Computed values

Compound; Symmetry; Theory; Result; experiment
orthorhombic Sn₃AlZr₂; Amm2, orthorhombic; r²SCAN; "mean Bader charge on zirconium atoms 1.21 e; mean Bader charge on aluminum atoms 0.26 e; mean Bader charge on tin atoms -0.90 e"; -
ZnZr(SO4)3; R3c; r²SCAN; "electric field gradient Vzz at Zn 0.32 ×10²¹ V/m²; EFG asymmetry parameter η at the Zn site 0.00; modulus of the zinc nuclear quadrupole coupling e²Qq/h 0.938 MHz; maximum zinc nuclear quadrupole resonance (NQR) frequency 0.282 MHz; electric field gradient Vzz at Zr 1.48 ×10²¹ V/m²; EFG asymmetry parameter η at the Zr site 0.00"; -
orthorhombic PaSc₂IO₈; Cmmm, orthorhombic; r2SCAN shifted to the HSE06 gap+SOC; "RI (long-wavelength limit) 2.27; high-frequency dielectric constant ε∞ 5.17; real part of the complex refractive index at 589 nm 2.37; Δn (long-wavelength limit) 0.226; refractive-index anisotropy at 589 nm 0.243; Abbe number 16"; -
hexagonal Bi₂ZnLa₆; P6̄2m, hexagonal; r2SCAN+rVV10; net magnetization 0.65 Bohr magnetons per atom; -
CsRb2PdF5; P4/mbm; r²SCAN; incompressibility 29 GPa; -
monoclinic MnAs₂S₄; C2/m, monoclinic; r2SCAN+rVV10; ΘCW -88 K; -
triclinic BaSiTe₃; P1̄, triclinic; r2SCAN+rVV10 shifted to the HSE06 gap; "RI (long-wavelength limit) 2.80; high-frequency dielectric constant ε∞ 7.82; real part of the complex refractive index at 589 nm 3.44; Δn (long-wavelength limit) 0.253; refractive-index anisotropy at 589 nm 0.719; direct-transition absorption onset at α = 1 × 10⁴ cm⁻¹ 1.76 eV"; -
KMnSe2; P-1; HSE06; calculated band gap Eg 0.94 eV; -
trigonal Te; P3121; r2SCAN+rVV10; "C11 33.6 GPa; C12 9.2 GPa; C13 24.2 GPa; C33 72.3 GPa; C44 32.6 GPa; C14 12.7 GPa"; C11 = 32.57 GPa (single crystal), C12 = 9 GPa (single crystal, 293 K, ultrasonic), C13 = 25 GPa (trigonal, single crystal), C33 = 72 GPa, C44 = 31.4 GPa (trigonal, single crystal)
cubic CoFr₂F₆; Fm3̄m, cubic; r2SCAN+U; volume magnetization μ0M 0.062 T; -
monoclinic HfSc₂YAs₄; P2/m, monoclinic; r²SCAN; "interband contribution to ε2 at 3 eV 11; interband contribution to ε2 at 5 eV 9.3"; -
ZrNi4Zn8; I4/mmm; r²SCAN; "real relative permittivity (n² − k²) at 633 nm -3.5; imaginary part of the dielectric function at 633 nm 19"; -
orthorhombic NpTeI; Pmmn, orthorhombic; r2SCAN+rVV10 shifted to the HSE06 gap; "RI (long-wavelength limit) 2.52; high-frequency dielectric constant ε∞ 6.34; real part of the complex refractive index at 589 nm 3.01; Δn (long-wavelength limit) 0.282; refractive-index anisotropy at 589 nm 0.784; direct-transition absorption onset at α = 1 × 10⁴ cm⁻¹ 1.95 eV"; -
RuB; I41md; r²SCAN; "color coordinate L* 76; color coordinate a* -3; b* value -1; C*ab 3"; -
monoclinic In₂SrCl₄; C2/m, monoclinic; r2SCAN+rVV10; electron effective mass 0.63 m₀; -
orthorhombic Zn₂Ag₁₀La; Fmmm, orthorhombic; r²SCAN; "real relative permittivity (n² − k²) at 633 nm -15; imaginary part of the dielectric function at 633 nm 12"; -
rhombohedral Cr₃LiFr₂F₁₂; R3̄m, rhombohedral; r2SCAN+U shifted to the HSE06 gap; "RI (long-wavelength limit) 1.55; high-frequency dielectric constant ε∞ 2.41; real part of the complex refractive index at 589 nm 1.57; Δn (long-wavelength limit) 0.039; refractive-index anisotropy at 589 nm 0.041; Abbe number 64"; -
orthorhombic La₃Te₄Br; Pnma, orthorhombic; HSE06; calculated band gap Eg 0.48 eV; -
Co-1212 (CoCu₂YSr₂O₇); -; r2SCAN+U; "electric field gradient Vzz at Sr -4.38 ×10²¹ V/m²; EFG asymmetry parameter η at the Sr site 0.35; modulus of the strontium nuclear quadrupole coupling e²Qq/h 32.3 MHz; maximum strontium nuclear quadrupole resonance (NQR) frequency 5.33 MHz; electric field gradient Vzz at Y -2.85 ×10²¹ V/m²; EFG asymmetry parameter η at the Y site 0.04"; -
triclinic SnPuCsF₆; P1, triclinic; r²SCAN; "formation energy relative to the convex hull 100 meV atom⁻¹; cohesive energy Ec 4.66 eV per atom; crystallographic density Dx 5.58 g/cc; formation energy with SOC -3.253 eV per atom"; -
hexagonal GdHSe; P6̄m2, hexagonal; r²SCAN; spacing between the uppermost valence band and the next one of like spin 0.83 eV; -
tetragonal Fe₁₂Ti; I4/mmm, tetragonal; r²SCAN; "logarithmic derivative of the magnetic moment with respect to volume 0.63; bulk modulus 157 GPa"; -
Ba2EuO4; I4/mmm; r²SCAN; "interband contribution to ε2 at 0.5 eV 0.30; interband contribution to ε2 at 0.75 eV 0.72; interband contribution to ε2 at 1 eV 1.4; interband contribution to ε2 at 1.25 eV 1.5; interband contribution to ε2 at 1.5 eV 2.2; interband contribution to ε2 at 2 eV 2.0"; -
cubic PtCs₄H₆; Im3̄m, cubic; r2SCAN+rVV10; net magnetization 0.14 Bohr magnetons per atom; -